ordered Ta₀.₅Nb₀.₅MoC in P3m1; PBEsol; electronic density of states near the Fermi level (within about 0.2 eV) 0.355 states/eV per atom; intraband plasma frequency ωp (isotropic average) 5.215 eV; bare in-plane plasma frequency ωp,ab 5.040 eV; free-carrier plasma energy in the c direction 5.547 eV; product of resistivity and electron mean free path, averaged over directions 11.42 10⁻¹⁶ Ω m²; in-plane ρλ product 11.98 10⁻¹⁶ Ω m²
rhombohedral molybdenum disulfide, P = 1 GPa; PBE+D3(BJ) (remark: without LO-TO splitting); highest optical phonon frequency at Γ 465 1/cm; vs measured: MoS2 (P63/mmc) at ambient pressure: highest zone-centre phonon 470 cm⁻¹ (300 K, infrared reflectivity)
Sc₃In₃AlN₇ (scandium indium aluminum nitride) in Cm, biaxial ε∥ = +2%, (001) plane; PBEsol (remark: doubtful); electron effective mass 0.50 mₑ
RbAgF₃ (rubidium silver fluoride) in Pm3̄m, initial symmetry I4/mcm; LDA; electronic density of states near the Fermi level (within about 0.4 eV) 0.253 states/eV per atom; G_Hill 21.75 GPa; Young's modulus E in the Hill approximation 59.96 GPa; C11 130.7 GPa; C12 57.75 GPa; C44 15.19 GPa
Y₂Sc₂GaN₅ (yttrium scandium gallium nitride) in C2/m; PBE; electron effective mass 0.33 mₑ
PtAu in P-6m2, +2.25% biaxial strain in the (0001) plane, other dimensions held; PBEsol (remark: without LO-TO splitting); highest optical phonon frequency at Γ 152 1/cm
MoGeSi in I4mm, biaxial ε∥ = +2%, (001) plane; PBE; strain-induced change in total energy 13.95 meV atom⁻¹; direction-averaged in-plane stress σip (positive for tension) 7.644 GPa
TiSiC2 in P3m1; PBE; C33 215.3 GPa; C44 66.73 GPa; orientationally averaged effective hole mass (harmonic average) 0.397 mₑ
PtSiCSn in P3m1, P = 3 GPa; PBE; theoretical energy gap 0.00 eV
disilicon dinitride oxide in Cmc2₁, biaxial ε∥ = +3%, (100) plane; CHGNet 0.3.0 (machine-learned potential); strain-induced change in total energy 18.35 meV atom⁻¹; direction-averaged in-plane stress σip (positive for tension) 7.794 GPa
BiGaTe₃ (bismuth gallium telluride), nanosheet; HSE03; theoretical energy gap 0.37 eV
CrTiWN₃ (chromium titanium tungsten nitride) in P3m1; PBE (remark: doubtful); volumetric mass density 9.571 g/cm^3; mean NN distance 2.075 angstrom; length of lattice vector a 2.927 angstrom; c 15.23 angstrom; mean W-site bond distance (CN = 6) 2.193 angstrom
xifengite (Fe₅Si₃), biaxial ε∥ = -3.6%, (0001) plane; r²SCAN; electronic density of states near the Fermi level (within about 0.4 eV) 0.648 states/eV per atom; spin polarisation of the electronic states near the Fermi level -48.79 %; highest spin moment of any atom 2.058 μB; vs measured: unstrained Fe5Si3 (Mn5Si3 type, P63/mcm): ordered moment 1.05 μB (for Fe, one of two inequivalent Fe sites)
ordered Ga₀.₂₅Al₀.₇₅N in P4̄3m, biaxial ε∥ = -1%, (001) plane; PBE; V/N 11.0 Å^3/atom
YScGaN₃ (yttrium scandium gallium nitride) in P3m1; PET-MAD-S 1.6 (machine-learned potential); C44 84.30 GPa; Voigt-Reuss-Hill Poisson ratio ν_VRH 0.307; aggregate compressional wave velocity VP 7.169 km s⁻¹; polycrystalline transverse sound velocity 3.781 km s⁻¹; Debye temperature from elastic constants 554.2 K
HfZrSi2O8 in C222, -0.5% uniaxial strain along [100]; HSE06@PBE; theoretical energy gap 5.46 eV
KLaHf₂O₆ (potassium lanthanum hafnium oxide) in Amm2; SevenNet-l3i5 (machine-learned potential) (remark: without LO-TO splitting); highest optical phonon frequency at Γ 741 1/cm
Ti₄Co₇Ge₆ (titanium cobalt germanide) in Im3̄m, P = 6 GPa; PBEsol (remark: doubtful); electronic density of states near the Fermi level (within about 0.4 eV) 0.593 states/eV per atom
Bi₅SbTe₉, nanosheet; HSEsol; ionization energy 5.62 eV
W3MoO12 in I4mm, -1.2% biaxial strain in the (001) plane; PBEsol (remark: doubtful); electron effective mass 0.24 mₑ
Ag2HOI in Pnma; PBEsol; volumetric mass density 5.875 g/cm^3; mean NN distance 1.826 angstrom; unit cell dimension b 5.789 angstrom; c 6.579 angstrom; mean Ag-site bond distance (CN = 2) 2.365 angstrom
ordered MgSi₀.₅Ge₀.₅N₂ in Pc, biaxial ε∥ = +1.5%, (010) plane; PBEsol; strain-induced change in total energy 4.849 meV atom⁻¹; direction-averaged in-plane stress σip (positive for tension) 4.625 GPa
Mg-Cd compound Mg₂Cd in Fm3̄m, in the unit cell of Mg₂Sn; r²SCAN; electronic density of states near the Fermi level (within about 0.2 eV) 0.479 states/eV per atom; average Fermi velocity 9.701 10⁵ m/s
Cu3Au-type TiPt₃, biaxial ε∥ = +1%, (110) plane; PBEsol; average Fermi velocity 2.720 10⁵ m/s; strain-induced change in total energy 4.340 meV atom⁻¹; direction-averaged in-plane stress σip (positive for tension) 4.809 GPa
Fe₂GaSi (iron gallium silicide) in P6̄m2; PBEsol; net spin moment 0.74 Bohr magnetons per atom
39R-silicon carbide; GFN1-xTB (tight binding); orientationally averaged effective hole mass (harmonic average) 0.932 mₑ; vs measured: SiC (6H, P63mc): hole mass 1 m_e (p-type, Hall measurements)
SbVSe₄ in P6₃/mmc; LDA; net spin moment 0.17 Bohr magnetons per atom
CdZnSiGeO6 in R3; MACE-MPA-0 (machine-learned potential); B0 101 GPa
As₂SeS₂, nanosheet; BLYP (remark: doubtful); orientationally averaged effective hole mass (harmonic average) 1.222 mₑ
ordered Cd₀.₈Zn₀.₂S₀.₆Se₀.₄ in R3m, biaxial ε∥ = +2.4%, (0001) plane; Stillinger-Weber (force field); V/N 25.7 Å^3/atom
SnGe₂N₄ in R3m, biaxial ε∥ = +0.8%, (0001) plane; LDA; theoretical Eg (direct) 0.730 eV
Mg₂CdCaTe₄ (magnesium cadmium calcium telluride) in Cm; SevenNet-0 (machine-learned potential); lowest zone-center optical phonon frequency (negative if imaginary) 28.92 1/cm